First-principles data

BaZnSiGe2 (I4mm, #107) by LAK → density of states within about 0.2 eV of the Fermi energy 0.266 states/eV per atom
trimanganese silicide (Mn3Si) (Fm-3m, #225), -3.6% uniaxial strain along [001] by HSE06 hybrid DFT (remark: doubtful) → V/N 10.8 A^3/atom [measured: unstrained Mn3Si (Fm-3m): volume = 11.71 Å³/atom (diffraction)]
Tl2ZrF6 (P-3m1, #164), +1% biaxial strain in the (0001) plane by r2SCAN meta-GGA (remark: without LO-TO splitting) → highest optical phonon frequency at Γ 568 1/cm
Na2LiInI4 (I4/mmm, #139) by DFT (PBEsol) → electron effective mass 0.22 m0